TaV3Co4Ge4 (P-1) by HSE12 -> calculated band gap 0.00 eV
Cs2RbAsF6 (Fm-3m) by HSE06 -> calculated band gap 5.77 eV
Pb2SnZnSe4 (Pm) by GLLB-SC -> calculated band gap 2.22 eV
Lu3BiO6 (R-3) by RS-DDH -> calculated band gap 4.26 eV
K2AlGaS4 (C2), on the lattice of Rb2AlGaS4 by DD-r²SCANH -> calculated band gap 5.28 eV
argyrodite Li6PSe5Cl by r²SCAN -> calculated band gap 1.49 eV
RhIn2 (Pnma) by WC -> calculated band gap 0.00 eV
BaSr2MgTe4 (Cmmm), P2/m order with 62% unlike pairs by HSE06 -> calculated band gap 2.26 eV
LaNbVSi2C (P4/mmm), at 10 GPa by PBEsol -> calculated band gap 0.00 eV
AgCuBr6 (P312) by HSE12s -> calculated band gap 0.00 eV
AgNCO (P21/m) by HSE06+D3(BJ) -> calculated band gap 4.45 eV
Ca3Au2Hg2Sb4 (P-3m1) by HSE06 -> calculated band gap 0.00 eV
HfTa2TiO8 (P2/m) by TASK -> calculated band gap 0.00 eV
GdNi2P2 (I4/mmm), -1.6% uniaxial strain along [100] by EV93 -> calculated band gap 0.00 eV
wurtzite LiBr by r²SCAN -> calculated band gap 5.59 eV [measured: LiBr (Fm-3m): band gap 7.6 eV]
Lu3AlO (Pm-3m) by PBEsol -> calculated band gap 0.00 eV